Simulation summary

GaBPSb in P3m1, uniaxially strained by -1.5% along [0001]; AM05; calculated electronic band gap: 0.74 eV
MgC₂ (magnesium acetylide) in I4/mmm; DFT (r2SCAN); calculated electronic band gap: 1.96 eV
BaAg2As2 in I4/mmm; optB86b-vdW; calculated electronic band gap: 0.00 eV
rocksalt calcium sulfide in Fm3̄m, +0.8% equibiaxial strain in (111); PBE0@PBE; calculated electronic band gap: 4.16 eV; vs experimental value: unstrained CaS (Fm-3m): band gap = 4.41 eV
rocksalt potassium fluoride; HSE06@PBE; calculated electronic band gap: 8.41 eV; vs experimental value: band gap = 10.7 eV (rocksalt)
half-Heusler hafnium nickel tin, at 8 GPa; GW (G0W0@PBE); calculated electronic band gap: 0.97 eV; vs experimental value: HfNiSn (F-43m): band gap = 0.49 eV (roughly, above 200 K, from the activation of conduction, on a single crystal)
zinc-blende ZnS in F-43m, +2.25% shear strain between [001] and [110]; GW (G0W0@PBE); calculated electronic band gap: 3.32 eV; vs experimental value: unstrained ZnS (sphalerite, F-43m): band gap = 3.6 eV (at Γ)
KNO₃ (potassium nitrate) in R3m, at 4 GPa; GW (G0W0@PBE); calculated electronic band gap: 6.85 eV